Ni8CoFe3 (space group P2/m), +2.25% [001] uniaxial strain
functional: DFT (PBEsol)
average DOS within approximately ±0.4 eV of the Fermi level: 0.851 states/eV per atom
near-E_F spin polarization: -55.95 %
largest on-site spin moment: 2.904 Bohr magnetons

SrFeNO2 (space group P4/mmm)
functional: r2SCAN meta-GGA
magnetic moment: 0.54 μB/atom

2H-tungsten(IV) selenide, pressure: 0.5 GPa
functional: PBE+D3(BJ)
remark: without LO-TO splitting
highest-frequency Γ mode without LO–TO splitting: 307 cm^-1
measured: WSe2 (P63/mmc) at ambient pressure: highest zone-centre phonon = 310 cm⁻¹ (resonant Raman scattering)

Al2BiLaO6 (space group I-42m)
functional: DFT (PBE)
formation energy: -2.69 eV/atom